DFT-HSE06 gives InGaN2 (space group R3m) (+0.5% uniaxial strain along [0001]) a theoretical minimum vertical band gap of 1.274 eV. Experiment gives In0.5Ga0.5N (alloy, wurtzite, P63mc) a band gap of 1.75 eV (film, 295 K, optical absorption). DFT-PBE predicts that zinc-blende AlP (space group F-43m) (biaxially strained by +1.6% in the (110) plane, cell otherwise fixed) has a theoretical minimum vertical band gap of 2.893 eV. Experiment gives unstrained AlP (F-43m) a smallest direct gap of 3.62 eV (experimental value from Madelung's handbook). GW (G₀W₀@PBE) gives YScGa2N4 (space group P4mm) a theoretical minimum vertical band gap of 1.353 eV. HSE06@PBE gives zinc-blende ZnS (space group F-43m) (at a pressure of 5 GPa) a theoretical minimum vertical band gap of 3.688 eV. When ZnS (β, zincblende, F-43m) at ambient pressure is measured, the band gap is 3.84 eV.